DFT results

formula & symmetry & case & functional & remark & result & observed \\
\hline
Ga2AlSbAs2 & Pm & - & DFT (PBE) & - & G_VRH 35.15 GPa; aggregate Young's modulus Y (VRH) 87.02 GPa; ν (Hill average) 0.238; empirically estimated Vickers hardness 5.308 GPa; polycrystalline longitudinal sound velocity 4.651 km/s; vt (polycrystal) 2.728 km/s & - \\
C & - & atomically thin sheet, in-plane strain: -1.5%, biaxial & DFT (PBEsol) & - & mean in-plane 2D stress (positive = tensile) -6.802 N/m & - \\
Sn3C2Ge & I-4m2, No. 119 & ε = +2% along [110], all other strain components zero & DFT (PBEsol) & - & total energy per atom referenced to zero strain 3.110 meV per atom; σ_uniaxial (tensile > 0) 2.876 GPa & - \\
MnCr2O4 & F-43m, No. 216 & -1% biaxial strain parallel to (001) & DFT (PBEsol) & - & density ρ 5.109 g cm⁻³; mean nearest-neighbour distance 1.980 Å; minimum first-shell distance around O 1.976 Å; distance from O to its farthest first-shell neighbor 1.996 Å; relative change in the (001) interplanar spacing 1.208 % & unstrained MnCr2O4 (spinel, Fd-3m): density = 4.97 g/cm³ \\
Pb2SnSSe2 & Immm & - & PET-OMat-S (machine-learned potential) & - & bulk elastic modulus 48 GPa & - \\
Ta2VN3 & Pmn2_1, No. 31 & - & PET-OMat-S (machine-learned potential) & - & G_VRH 219.4 GPa; aggregate Young's modulus Y (VRH) 540.5 GPa & - \\
CdTeMoO6 & P-421m & +2% biaxial strain in the (001) plane, other dimensions held & PET-MAD-S 1.6+D3(BJ) (machine-learned potential) & - & total energy per atom referenced to zero strain 6.776 meV per atom; direction-averaged in-plane stress σip (positive for tension) 3.728 GPa & - \\
Sn7Si & P-43m, No. 215 & - & DFT (PBEsol) & - & cell volume per atom 33.0 Å³ per atom & - \\
LiZnSb & P4/nmm, No. 129 & +0.5% biaxial strain parallel to (100) & MACE-MPA-0 (machine-learned potential) & - & cell volume per atom 21.1 Å³ per atom & - \\
orthorhombic RuB2 & - & - & PET-OMAD-S (machine-learned potential) & - & cell volume per atom 8.8 Å³ per atom & volume = 8.97 Å³/atom (diffraction) \\
SiCO4 & P2_1, No. 4 & +2.4% biaxial strain in (001), no Poisson relaxation & HSE06@PBE & - & calculated bandgap energy 8.28 eV & - \\
BaSc2ZrO6 & P4/mmm & - & rSCAN & - & ΔEf -3.22 eV/atom & - \\
MnCoPtNi & Pmmm, No. 47 & -1.5% biaxial strain parallel to (100) & DFT (PBEsol) & doubtful & density of states N(E) averaged over approximately EF ± 0.2 eV 1.087 states/eV per atom; spin polarisation near the Fermi level 31.95 % & - \\
In4TeSeS2 & P3m1, No. 156 & - & PET-OMAD-S+D3(BJ) (machine-learned potential) & - & G_VRH 15.80 GPa; aggregate Young's modulus Y (VRH) 41.17 GPa; C11 65.62 GPa; C12 26.31 GPa; C13 19.13 GPa; C33 55.81 GPa & - \\
Hg2ZnS2Se & Cm, No. 8 & - & PET-MAD-S 1.6 (machine-learned potential) & - & G_VRH 18.63 GPa; aggregate Young's modulus Y (VRH) 50.39 GPa; ν (Hill average) 0.352; polycrystalline longitudinal sound velocity 3.463 km/s; vt (polycrystal) 1.654 km/s; Debye temperature from elastic constants 190.0 K & - \\
In3AlB2N6 & Cm, No. 8 & - & TPSS & - & density of states N(E) averaged over approximately EF ± 0.4 eV 0.060 states/eV per atom & - \\
MgZn & P63/mmc & - & PET-OMAD-S (machine-learned potential) & - & ΔEf -0.08 eV/atom & MgZn (phase not stated): formation enthalpy = -17.6 kJ/mol \\
monoclinic ZrO2 & P21/c & +1% biaxial strain in the (001) plane & rigid-ion Morse (force field) & - & total energy per atom referenced to zero strain 3.912 meV per atom; direction-averaged in-plane stress σip (positive for tension) 5.296 GPa & - \\
ScTaInC & P6_3mc, No. 186 & - & DFT (PBEsol) & - & density of states N(E) averaged over approximately EF ± 0.2 eV 0.281 states/eV per atom & - \\
C54 TiSi2 & Fddd, No. 70 & +2.4% [100] uniaxial strain & r2SCAN meta-GGA & - & density of states N(E) averaged over approximately EF ± 0.2 eV 0.321 states/eV per atom & - \\
Al3InAs4 & P-43m, No. 215 & +1% [110] uniaxial strain & r2SCAN meta-GGA & - & cell volume per atom 24.2 Å³ per atom & - \\
LuScO2Br2 & P4mm, No. 99 & - & PBE+D3(BJ) & - & bulk elastic modulus 42 GPa & - \\
GaS & - & sheet & DFT (PBEsol) & doubtful & orientationally averaged effective hole mass (harmonic average) 0.985 m_e & - \\
Sn2TiN2O & I4/mmm, No. 139 & - & r2SCAN meta-GGA & - & density of states N(E) averaged over approximately EF ± 0.2 eV 0.319 states/eV per atom & - \\